First-principles data

PET-OMAD-S (machine-learned potential) predicts that fcc strontium has a GH of 6.41 GPa, an E_Hill of 16.25 GPa, an elastic stiffness constant C11 of 14.97 GPa, an elastic stiffness constant C12 of 9.99 GPa, an elastic stiffness constant C44 of 11.83 GPa and a maximum phonon frequency at Γ (simulation cell) of 106.2 cm^-1. Measurements on it find a shear modulus of 6.03 GPa, a Young's modulus of 15.7 GPa (α (A1), 298 K), a C11 of 14.7 GPa (single crystal, 298 K), a C12 of 12.04 GPa (from measured phonon spectra) and a C44 of 9.9 GPa (from measured phonon spectra).

PET-OMat-S (machine-learned potential) gives orthorhombic V2ZrHfN4 [#65] (remark: not the ground state) a GH of 134.9 GPa, an E_Hill of 340.9 GPa, a Hill-averaged Poisson ratio of 0.263, a longitudinal sound speed in the polycrystalline material of 7.095 km/s, a transverse sound velocity vt of the polycrystalline aggregate of 4.022 km/s and a Debye characteristic temperature from elastic data of 605.3 K.

PBEsol gives rhombohedral CdPbSe2 [#166] a GH of 24.69 GPa, an E_Hill of 65.45 GPa, an elastic stiffness constant C11 of 93.96 GPa, an elastic stiffness constant C12 of 45.82 GPa and an elastic stiffness constant C13 of 49.00 GPa.

PET-OMat-S (machine-learned potential) gives cubic beryllium molybdate (BeMoO4) [#216] a GH of 28.64 GPa, an E_Hill of 76.57 GPa, a Hill-averaged Poisson ratio of 0.337, a longitudinal sound speed in the polycrystalline material of 7.054 km/s, a transverse sound velocity vt of the polycrystalline aggregate of 3.500 km/s and a Debye characteristic temperature from elastic data of 430.9 K.

PET-OMAD-S (machine-learned potential) gives tetragonal TiWC [#119] a GH of 89.65 GPa, an E_Hill of 235.1 GPa, an elastic stiffness constant C11 of 451.7 GPa, an elastic stiffness constant C12 of 145.2 GPa, an elastic stiffness constant C13 of 138.0 GPa and an elastic stiffness constant C33 of 229.2 GPa.

PBEsol predicts that rhombohedral RbO3Cl [#160] has a GH of 9.82 GPa, an E_Hill of 24.62 GPa, an elastic stiffness constant C11 of 39.25 GPa, an elastic stiffness constant C12 of 12.98 GPa and an elastic stiffness constant C13 of 12.24 GPa.

LDA predicts that cubic Li4IBr3 [#221] has a GH of 20.01 GPa, an E_Hill of 49.37 GPa, a maximum phonon frequency at Γ (simulation cell) of 321.6 cm^-1, a ΔH_mix relative to LiBr (Fm-3m) and LiI (Fm-3m) of 23.28 meV per atom, a Hill-averaged Poisson ratio of 0.234 and a longitudinal sound speed in the polycrystalline material of 3.778 km/s.

PET-OMat-S (machine-learned potential) predicts that trigonal GaCuNi [#156] has a GH of 37.56 GPa, an E_Hill of 102.7 GPa, an elastic stiffness constant C11 of 173.7 GPa, an elastic stiffness constant C12 of 107.1 GPa, an elastic stiffness constant C13 of 89.77 GPa and an elastic stiffness constant C33 of 245.7 GPa.

PET-OMAD-S (machine-learned potential) gives K4H3I [Pm-3m] a GH of 9.48 GPa, an E_Hill of 23.59 GPa, a maximum phonon frequency at Γ (simulation cell) of 464.3 cm^-1, a Hill-averaged Poisson ratio of 0.244, a longitudinal sound speed in the polycrystalline material of 3.867 km/s and a transverse sound velocity vt of the polycrystalline aggregate of 2.251 km/s.

PBEsol predicts that cubic sodium monoxide (Na2O) [#225] has a GH of 32.19 GPa, an E_Hill of 79.12 GPa, an elastic stiffness constant C11 of 107.4 GPa, an elastic stiffness constant C12 of 19.24 GPa, an elastic stiffness constant C44 of 26.03 GPa and a Hill-averaged Poisson ratio of 0.229.

r²SCAN gives cubic scandium(III) nitride a GH of 169.5 GPa, an E_Hill of 402.4 GPa, an elastic stiffness constant C11 of 420.0 GPa, an elastic stiffness constant C12 of 111.3 GPa and an elastic stiffness constant C44 of 180.4 GPa.

PET-OMAD-S (machine-learned potential) predicts that Sc4NiPd3Sb4 [P-43m] has a GH of 48.89 GPa, an E_Hill of 126.7 GPa, a maximum phonon frequency at Γ (simulation cell) of 238.6 cm^-1, a ΔH_mix relative to ScNiSb (F-43m) and ScPdSb (F-43m) of 4.267 meV per atom, a Hill-averaged Poisson ratio of 0.296 and a longitudinal sound speed in the polycrystalline material of 4.850 km/s.